First-principles data

| Formula | Symmetry | System | Theory | Remark | Result | experiment |
|---|---|---|---|---|---|---|
| wurtzite GaN | - | P replacing N, 1-in-18 replacement | GGA-PBEsol | - | unit-cell parameter a 3.216 Å; lattice parameter c 5.248 Å; doped-site bond distance d_avg, averaged over the 4 nearest neighbours 2.207 Å; atomic volume change ΔΩ/Ω_0 3.457 % | - |
| BiSbSe2Te | R3m, no. 160 | As replacing Te, dopant: As, 25% | PBE+D3(BJ) | - | unit-cell parameter a 4.118 Å; lattice parameter c 28.56 Å; doped-site bond distance d_avg, averaged over the 6 nearest neighbours 3.026 Å; atomic volume change ΔΩ/Ω_0 -3.191 % | - |
| HfNbCN | R3m, no. 160 | O replacing N, dopant: O, 25% | DFT-LDA | - | unit-cell parameter a 3.155 Å; lattice parameter c 15.53 Å; doped-site bond distance d_avg, averaged over the 6 nearest neighbours 2.332 Å; atomic volume change ΔΩ/Ω_0 0.731 % | - |
| WVC2 | Pmm2, no. 25 | Cr replacing vanadium, dopant: Cr, 25% | GGA-PBEsol | - | unit-cell parameter a 2.758 Å; cell length b 2.841 Å; lattice parameter c 4.897 Å; doped-site bond distance d_avg, averaged over the 6 nearest neighbours 2.099 Å; atomic volume change ΔΩ/Ω_0 -1.220 % | - |
| NiCu2 | Fm-3m, no. 225 | - | GGA-PBE | - | unit-cell parameter a 5.500 Å; mass per unit volume 7.418 g cm⁻³; ⟨d_NN⟩ 2.381 Å; separation of the closest pair of atoms 2.381 Å | - |
| MoVS4 | P-6m2 | - | PBE+D3(BJ) | - | unit-cell parameter a 3.145 Å; lattice parameter c 11.82 Å | - |
| LiNbO3-type ScFeO3 | - | - | GGA-PBE | - | unit-cell parameter a 5.222 Å; lattice parameter c 14.06 Å | a = 5.197, c = 13.936 Å (powder) |
| B12GeC2 | Cm, no. 8 | - | GGA-PBEsol | - | unit-cell parameter a 8.898 Å; cell length b 5.700 Å; lattice parameter c 5.577 Å | - |
| ordered Sn0.5Ge0.5Se | P21/m, no. 11 | - | rev-vdW-DF2 | - | unit-cell parameter a 4.422 Å; cell length b 4.050 Å; lattice parameter c 11.42 Å; mass per unit volume 5.669 g cm⁻³; ⟨d_NN⟩ 2.652 Å; β (conventional cell) 90.73 ° | - |
| anti-CdI2-type Ti2O | P-3m1 | W substituting for Ti, 12.5% W | GGA-PBE | - | unit-cell parameter a 2.970 Å; lattice parameter c 4.843 Å; doped-site bond distance d_avg, averaged over the 3 nearest neighbours 2.236 Å; atomic volume change ΔΩ/Ω_0 0.071 % | - |
| ordered W0.5Mo0.5TeS0.5Se0.5 | P1, no. 1 | Ta replacing Mo (site 2 of 2), 1-in-4 replacement | r²SCAN+D3(BJ) | - | unit-cell parameter a 3.405 Å; cell length b 5.862 Å; lattice parameter c 14.06 Å; doped-site bond distance d_avg, averaged over the 6 nearest neighbours 2.646 Å; atomic volume change ΔΩ/Ω_0 0.459 % | - |
| Te-I | - | - | GGA-PBEsol | doubtful: the k-mesh, or the interpolation on it, may be too coarse | unit-cell parameter a 4.387 Å; lattice parameter c 5.911 Å | a = 4.451, c = 5.926 Å (trigonal chain structure, x-ray diffraction) |
| fcc Zn | - | substitutional Bi impurity, 1-in-27 replacement | GGA-PBEsol | - | unit-cell parameter a 3.915 Å; doped-site bond distance d_avg, averaged over the 12 nearest neighbours 2.883 Å; atomic volume change ΔΩ/Ω_0 5.966 % | - |
| TiCoAgAl | P4mm, no. 99 | Hf replacing Ti, -3.6% biaxial strain in the (001) plane, 1/8 doping | GGA-PBEsol | - | unit-cell parameter a 2.738 Å; lattice parameter c 7.382 Å; doped-site bond distance d_avg, averaged over the 13 nearest neighbours 2.805 Å; atomic volume change ΔΩ/Ω_0 0.704 % | - |
| ordered Ga0.75Al0.25Sb0.5As0.5 | P-4m2, no. 115 | Pb replacing Al, 1-in-4 replacement | GGA-PBEsol | - | unit-cell parameter a 4.218 Å; lattice parameter c 11.90 Å; doped-site bond distance d_avg, averaged over the 4 nearest neighbours 2.871 Å; atomic volume change ΔΩ/Ω_0 2.424 % | - |
| SiSn | Imm2 | - | r²SCAN | - | unit-cell parameter a 4.213 Å; cell length b 4.259 Å; lattice parameter c 18.11 Å | - |